Computed values

[DFT (r2SCAN)] orthorhombic copper germanium selenide, (010) facet, film 5.8 angstroms in thickness: surface energy per unit area = 0.35 J m⁻²
[DFT-LDA] CaYSeS [R3m], (11-20) facet, film 5.9 angstroms in thickness: vacuum work function = 2.91 eV
[DFT (r2SCAN)] alpha-lead(IV) oxide: length of lattice vector a = 5.045 Å, cell length b = 5.949 Å, cell parameter along the c axis = 5.479 Å; vs observed: a = 4.948, b = 5.951, c = 5.497 Å (diffraction, on the paper's own axes)
[DFT (PBEsol)] ScAl2Si2 [P-3m1], Mn substitutional on Sc (MnSc), x_Mn = 11.1%: length of lattice vector a = 4.102 Å, cell parameter along the c axis = 6.161 Å, ⟨dNN⟩ (dopant site, 6-fold coordination) = 2.694 Å, lattice volume change on a per-atom basis = -0.837 %
[DFT (r2SCAN)] h-tungstic oxide [P63/mcm], N substitutional on O (NO) (next to 1 W), 1 out of 18: length of lattice vector a = 7.497 Å, cell parameter along the c axis = 7.507 Å, mean dopant–nearest-neighbour distance = 1.863 Å, lattice volume change on a per-atom basis = 1.489 %
[hybrid DFT (HSE06)] ordered In0.25Al0.75P0.5As0.5 [Cm], (010) facet, film 10.0 angstroms in thickness: surface energy per unit area = 0.81 J m⁻²
[hybrid DFT (HSE06)] Ca3MgIn [Cmcm] (remark: doubtful: it includes the strain energy of another functional's geometry): formation energy per atom = -0.26 eV/atom
[HSEsol] VMoC [P3m1], (11-20) facet, film 7.4 angstroms in thickness: theoretical Eg = 0.00 eV; vs observed: bulk VMoC (hexagonal): band gap 0 eV (a metal, no gap)
[DFT (PBEsol)] VRu3Te6 [R-3] (remark: doubtful: the cell and its end members may not have kept one structure): ΔH_mix relative to Ru2Te3 (R-3) and V2Te3 (R-3) = -75.94 meV atom⁻¹
[HSE12s] ordered Sn0.375Si0.125Ge0.5 [Amm2], neutral Ge on the Si site (GeSi), 32-atom host supercell: D(E) averaged from about 0.4 eV below to about 0.4 eV above EF = 0.045 states/eV per atom
[SCAN+rVV10] CrWCN [P3m1], (11-20) facet, film 4.2 angstroms in thickness (remark: doubtful: it includes the strain energy of another functional's geometry): surface energy per unit area = 3.50 J m⁻²
[hybrid DFT (HSE06)] Y4AsSe3 [Pm-3m], neutral Y self-interstitial (Y_i), 32-atom supercell, referenced to the pure elements (remark: doubtful: it includes the strain energy of another functional's geometry): formation energy E_f = 5.97 eV
[DFT (r2SCAN)] Cd3Zn2S5 [Imm2], (100) surface, 7.9 Å film: ionization energy = 6.26 eV
[TPSS] Sr2Pd3Ge [R-3m]: D(E) averaged from about 0.4 eV below to about 0.4 eV above EF = 0.430 states/eV per atom
[DFT (PBEsol)] NaMg2AlS4 [I-42m], (100) surface, 15.0 Å film: ionization energy = 6.15 eV
[DFT (r2SCAN)] ordered InP0.6Sb0.4 [C2], neutral In-site vacancy (VIn) (site 2 of 3), 30-atom host supercell: average outward relaxation of the first-neighbor shell around the defect = -0.405 Å, maximum change in position of a host atom = 0.764 Å